Calculated properties

When BN (F-43m) is measured, the volume is 5.91 Å³/atom (diffraction). BN (boron nitride) (space group P-6m2) was studied in r2SCAN+rVV10, where its cell volume per atom equals 9 Å³/atom. Within DFT (PBEsol), PdIn (space group Pm-3m) (-1% uniaxial strain along [001]) is found to have a cell volume per atom of 17 Å³/atom. Within DFT (LDA), Pb4SSeTe2 (space group Pm) is found to have a cell volume per atom of 31 Å³/atom. Within revTPSS, CuAu-ordered GaInP2 is found to have a cell volume per atom of 23 Å³/atom. Sn2SSe3 (space group P3m1) was studied in DFT (LDA), where its cell volume per atom equals 24 Å³/atom. Within DFT (PBE), GeO6Si2 (space group C2) (ε_biax = +0.75% in the (001) plane) is found to have a cell volume per atom of 14 Å³/atom. Experiment gives unstrained Li2CdSiO4 (Pnma) a volume of 11.11 Å³/atom (diffraction). Within PET-OMAD-S (machine-learned potential), Li2CdSiO4 (space group C2/m) (+1.2% biaxial strain in the (001) plane) is found to have a cell volume per atom of 10 Å³/atom. PtPd3Ni2Si3 (space group Amm2) (-2% uniaxial strain along [001]) was studied in DFT (PBEsol), where its cell volume per atom equals 13 Å³/atom. GeSi (space group C2/m) was studied in DFT (LDA), where its cell volume per atom equals 21 Å³/atom. Within PET-OMAD-S (machine-learned potential), ZnSnO3 (zinc metastannate) (space group R3c) is found to have a cell volume per atom of 11 Å³/atom. Within DFT (PBE), HfZrTi2S8 (hafnium zirconium titanium sulfide) (space group Cmm2) is found to have a cell volume per atom of 22 Å³/atom. Within DFT (PBEsol), GeO8Si3 (space group Immm) (ε_biax = -1.5% in the (010) plane) is found to have a cell volume per atom of 8 Å³/atom.